Simulation summary

HSE03 predicts that antifluorite Mg$_{2}$Ge in Fm$\bar{3}$m has a computed widest gap near the Fermi level of 0.387 eV and a computed gap between filled and empty levels of 0.387 eV. In the lab, Mg2Ge (Fm-3m) shows a band gap of 0.57 eV (CaF2 type, indirect, optical).
DD-RSH-CAM predicts that TlAlI$_{4}$ in P2$_{1}$/c has a computed widest gap near the Fermi level of 5.420 eV and a computed gap between filled and empty levels of 5.420 eV.
hybrid DFT (HSE06) predicts that K$_{6}$CuSi$_{2}$O$_{8}$ in P$\bar{1}$ has a computed widest gap near the Fermi level of 3.574 eV, a computed gap between filled and empty levels of 3.574 eV and a largest spin moment on one atom of 0.682 μB.
r²SCAN+D4 predicts that K substituting for Li (site 2 of 2) in hexagonal LiO in P63/mmc (1 in 16) has a computed widest gap near the Fermi level of 2.594 eV and a computed gap between filled and empty levels of 2.594 eV. In experiments on undoped LiO (P63/mmc), the optical gap is 3.0 eV (powder, 295 K, UV/Vis diffuse reflectance).
hybrid DFT (HSE06) gives a neutral Se-on-S antisite (site 1 of 2) in Ge7S2Se2Te3 in Cm (56-atom cell) a computed widest gap near the Fermi level of 0.600 eV and a computed gap between filled and empty levels of 0.600 eV.
hybrid DFT (HSE06) gives neutral Rb on the Au site in Au2K3RbP2 in Pm, No. 6 (32-atom supercell) a computed widest gap near the Fermi level of 1.252 eV and a computed gap between filled and empty levels of 1.252 eV.
r²SCAN+rVV10 gives As substituting for S in K2CuVS4 in Fddd (1 in 16) (remark: doubtful) a computed widest gap near the Fermi level of 0.615 eV.
hybrid DFT (HSE06) predicts that Se$_{O}$ (next to 1 Te) in gamma-TeO$_{2}$ (1/16 substitution) has a computed widest gap near the Fermi level of 3.531 eV and a computed gap between filled and empty levels of 3.531 eV. In the lab, undoped TeO2 (α, P41212) shows an optical gap of 3.75 eV.
DD-r²SCANH gives K$_{2}$AuSb in Cmcm a computed widest gap near the Fermi level of 1.823 eV and a computed gap between filled and empty levels of 1.823 eV.
HSE12 gives wolframite-type MgMoO$_{4}$ a computed widest gap near the Fermi level of 4.531 eV and a computed gap between filled and empty levels of 4.531 eV. When MgMoO4 (C2/m) is measured, the optical gap is 4.97 eV (the energy at which the edge's Urbach tails converge, from 100 to 500 K, by optical absorption, on a single crystal).
DD-RSH-CAM gives neutral V$_{Sr}$ in SrCa$_{2}$TeO$_{6}$ in R$\bar{3}$ (40 atoms per supercell) a computed widest gap near the Fermi level of 4.250 eV, a computed gap between filled and empty levels of 1.941 eV, a net spin moment of the cell of 2 μB and a largest spin moment on one atom of 0.370 μB.
hybrid DFT (HSE06) predicts that a neutral As vacancy (site 2 of 7) in In2Ga2Al3As7 in Cm (56-atom cell) has a computed widest gap near the Fermi level of 0.212 eV and a computed gap between filled and empty levels of 0.000 eV.
HSE06+D3 gives Se$_{Te}$ (next to 1 Pt and 2 Sn) in SnPtS$_{2}$Te$_{2}$ in Pm (12.5% Se-doped) a computed widest gap near the Fermi level of 0.778 eV and a computed gap between filled and empty levels of 0.778 eV.
hybrid DFT (HSE06) predicts that SrPdF$_{6}$ in R$\bar{3}$ has a computed widest gap near the Fermi level of 4.697 eV and a computed gap between filled and empty levels of 4.697 eV.
DFT (r2SCAN) predicts that InAl$_{3}$As$_{3}$Sb in P3m1 has a computed widest gap near the Fermi level of 0.813 eV and a computed gap between filled and empty levels of 0.813 eV.
hybrid DFT (HSE06) gives CuAu-ordered CuInS$_{2}$ a computed widest gap near the Fermi level of 1.222 eV and a computed gap between filled and empty levels of 1.222 eV. Experiment gives CuInS2 (chalcopyrite) a band gap of 1.5 eV (direct, rounded value).